Simulation summary

We ran rev-vdW-DF2 on wurtzite HgS and found that its volume is 26 Å³/atom. In experiments on HgS (F-43m), the volume is 25.05 Å³/atom (diffraction).

When TiMoInC (titanium molybdenum indium carbide) (P63mc) is calculated with DFT-PBEsol, the volume is 14 Å³/atom.

When KAuSe2 (potassium gold selenide) (P4/mbm) ((100) in-plane biaxial strain of -1%) is calculated with HISS, the volume is 28 Å³/atom. Measurements on unstrained KAuSe2 (P4/mbm) find a volume of 27.16 Å³/atom (diffraction).

We ran r2SCAN+rVV10 on intermetallic BaZn3Al (I4mm) and found that its volume is 22 Å³/atom.

We ran PET-OMat-S (machine-learned potential) on MgS (magnesium sulfide) (P42/mnm) and found that its volume is 24 Å³/atom. Experiment gives MgS (Fm-3m) a volume of 17.61 Å³/atom (diffraction).

When BaPbW2O6 (barium lead tungsten oxide) (Fm-3m) is calculated with AM05, the volume is 13 Å³/atom.

When ScAgS2 (scandium silver sulfide) (P-3m1) is calculated with DFT-PBEsol, the volume is 18 Å³/atom.

When In3GaPAs3 (Amm2) is calculated with DFT-r2SCAN, the volume is 26 Å³/atom.

We ran PET-MAD-S 1.6 (machine-learned potential) on In2Ga3Al2P7 (R3m) and found that its volume is 22 Å³/atom.

When W3MoS3Se5 (P3m1) (P = 4.5 GPa) is calculated with DFT (LDA), the volume is 17 Å³/atom.

When Sc3AlO (scandium aluminum oxide) (Pmmm) is calculated with rev-vdW-DF2, the volume is 17 Å³/atom.

We ran PET-OMAD-S (machine-learned potential) on Sn6SiC (P3m1) and found that its volume is 28 Å³/atom.

When LaHI2 (P63/mmc) is calculated with r2SCAN+D3(BJ), the volume is 30 Å³/atom.

When intermetallic LaCuZnGa2 (I-4m2) is calculated with DFT-r2SCAN, the volume is 19 Å³/atom.

We ran MACE-MPA-0 (machine-learned potential) on Pb4Ge3Sn (P3m1) and found that its volume is 34 Å³/atom.

We ran PET-MAD-S 1.6 (machine-learned potential) on Ba2Au3Ge (Pmm2) and found that its volume is 28 Å³/atom.

When ordered Ba0.25Sr0.75O (Pm-3m) ((001) in-plane biaxial strain of +1%) is calculated with DFT-PBEsol, the volume is 18 Å³/atom.

When Na2CaPbBr6 (sodium calcium lead bromide) (R3) is calculated with DFT-PBEsol, the volume is 32 Å³/atom.

We ran DFT (LDA) on 3R-MoSe2 (+0.5% uniaxial deformation along [1-100]) and found that its volume is 20 Å³/atom.

When TaIr (P4/mmm) (+1% uniaxial strain along [100]) is calculated with DFT-PBEsol, the volume is 16 Å³/atom. Experimentally, unstrained TaIr (Pmma) has a volume of 15.47 Å³/atom (diffraction).

When intermetallic LiZrPdAl (F-43m) is calculated with PET-OMAD-S (machine-learned potential), the volume is 16 Å³/atom.

We ran HISS on TaVIr2O8 (tantalum vanadium iridium oxide) (Immm) ((001) in-plane biaxial strain of +1%) and found that its volume is 11 Å³/atom.

We ran SevenNet-0 (machine-learned potential) on CoRh2Pt (I-4m2) and found that its volume is 14 Å³/atom.

When BaSeSO6 (R3) ((0001) in-plane biaxial strain of -0.8%) is calculated with PET-OMAD-S+D3(BJ) (machine-learned potential), the volume is 22 Å³/atom.